{"formula": "GaTlLi2Se4", "sg": "No. 5", "xc": "PBEsol", "unit cell dimension a [Å]": 8.349, "lattice constant b [Å]": 11.42, "lattice parameter c [Å]": 5.905, "D_calc [g/cc]": 5.035, "average distance from each atom to its closest neighbor [Å]": 2.472}
{"formula": "GaCu2Hf2SiAs2", "sg": "No. 115", "xc": "r2SCAN", "C33 [GPa]": 165.2, "C44 [GPa]": 77.41, "isotropic Poisson ratio (VRH)": 0.262, "polycrystalline P-wave velocity [km s⁻¹]": 4.926, "S-wave velocity of the polycrystalline material [km s⁻¹]": 2.798, "θD^el [K]": 367.2}
{"formula": "Ag5Se2Cl", "sg": "No. 12", "case": "+2.4% equibiaxial strain in (001)", "xc": "HSE06", "mean atomic volume [Å3/atom]": 23.1}
{"formula": "AgNiGe2", "sg": "No. 11", "xc": "PBEsol", "remark": "without LO-TO splitting", "highest optical phonon frequency at Γ [cm^-1]": 239}
{"formula": "fcc ruthenium", "case": "+1% equibiaxial strain in (111)", "xc": "LDA", "DOS within ~0.2 eV of EF [states/eV per atom]": 1.049, "mean carrier speed at the Fermi energy [10⁵ m/s]": 6.972, "strain energy [meV atom⁻¹]": 6.005, "average of the two in-plane principal stresses (tension taken as positive) [GPa]": 7.436}
{"formula": "A15 trimolybdenum silicide", "sg": "No. 223", "case": "-3% equibiaxial strain in (001)", "xc": "r2SCAN", "strain energy [meV atom⁻¹]": 50.86, "average of the two in-plane principal stresses (tension taken as positive) [GPa]": -19.43}
{"formula": "PuRbCO5", "sg": "No. 194", "xc": "r2SCAN", "remark": "doubtful", "conduction-band effective mass [m_0]": 8.34}
{"formula": "Li2O", "sg": "Pnma", "case": "-1.5% biaxial strain in the (100) plane", "measured": "unstrained Li2O (Fm-3m): optical gap 6.6 eV (optical absorption)", "xc": "LDA", "calculated Eg [eV]": 6.07}